Calculated properties

* Ni2 Sb2 Te1 in P63mc, No. 186: r2SCAN heat of formation -0.19 eV atom⁻¹
* MgAl6C3O4 in R3: r2SCAN heat of formation -1.64 eV atom⁻¹
* tetragonal lead titanate in P4mm, No. 99: r²SCAN+rVV10 heat of formation -2.61 eV atom⁻¹ [experiment: formation enthalpy = -286.5 kcal/mol (distorted CaTiO3 type, 298 K)]
* Gd3 Ir1 Pd2 Sc3 in P-62m, No. 189: PBE heat of formation -0.67 eV atom⁻¹
* Ag3 Ta1 Te4 in P-43m, No. 215: r²SCAN+rVV10 heat of formation -0.21 eV atom⁻¹
* Al3 C3 La1 in R3m, No. 160: r2SCAN heat of formation -0.25 eV atom⁻¹
* Al1 Rh1 Si1 in Pnma, No. 62: r2SCAN heat of formation -0.64 eV atom⁻¹
* MgTi2Rh in P4/nmm: r2SCAN heat of formation -0.40 eV atom⁻¹
* Al3 Pt1 in P63/mmc, No. 194: r2SCAN heat of formation -0.52 eV atom⁻¹
* Cs3 O8 Sc1 V2 in P-3m1, No. 164: r2SCAN heat of formation -2.76 eV atom⁻¹
* Co1 Ge1 Te1 in Pbca, No. 61: r2SCAN heat of formation -0.12 eV atom⁻¹
* O2 Rb2 S1 Zr1 in Cmcm, No. 63: r²SCAN+rVV10 heat of formation -2.46 eV atom⁻¹
* Li2ZnCl4 in I4/mmm: r2SCAN heat of formation -1.73 eV atom⁻¹
* NiAs-type PtBi in P63/mmc: PBE heat of formation -0.27 eV atom⁻¹
* B1 Ga1 O4 Sr1 in Pccn, No. 56: r2SCAN heat of formation -2.70 eV atom⁻¹
* C1 Ga7 Ni7 in P-1, No. 2, spin-paired calculation: r2SCAN heat of formation -0.15 eV atom⁻¹
* B4 Ti1 W2 in Immm, No. 71: r2SCAN heat of formation -0.69 eV atom⁻¹
* P3 Si1 Zr2 in P-4m2, No. 115: LDA heat of formation -1.04 eV atom⁻¹
* C1 La1 N3 Th3 in Pm-3m, No. 221: r2SCAN heat of formation -1.38 eV atom⁻¹
* KGaF4 in P21/m: r²SCAN+rVV10 heat of formation -3.06 eV atom⁻¹
* Na2O in Fm-3m: r2SCAN heat of formation -1.36 eV atom⁻¹ [experiment: formation enthalpy = -99.4 kcal/mol (anti-fluorite, 298 K)]
* C5 Hg4 Nb2 Ta8 in P-3m1, No. 164: r2SCAN heat of formation -0.51 eV atom⁻¹
* TlCd2Cl7 in R-3m: r²SCAN+rVV10 heat of formation -1.12 eV atom⁻¹
* Ba1 La1 Rh2 Si2 in Pmma, No. 51: r²SCAN+rVV10 heat of formation -0.88 eV atom⁻¹
* ThS in Fm-3m: r²SCAN+rVV10 heat of formation -2.08 eV atom⁻¹ [experiment: formation enthalpy = -399.6 kJ/mol (cubic, 298 K)]
* SrNbF7 in P312: r2SCAN heat of formation -3.60 eV atom⁻¹
* B1 scandium phosphide: PBE heat of formation -1.52 eV atom⁻¹ [experiment: formation enthalpy = -343 kJ/mol (298 K, Knudsen effusion at 1767-2209 K)]
* Ac1 N2 Th1 Tl1 in I4mm, No. 107: r2SCAN heat of formation -1.22 eV atom⁻¹
* Mg1 Mo3 S4 in P-1, No. 2: r²SCAN+rVV10 heat of formation -0.99 eV atom⁻¹
* Hf3 Mg2 in P-3m1, No. 164: r2SCAN heat of formation 0.06 eV atom⁻¹
* Fe1 Pr1 Si1 in P4/nmm, No. 129: r2SCAN heat of formation -0.47 eV atom⁻¹
* CeIr2B2 in I4/mmm: LDA heat of formation -0.60 eV atom⁻¹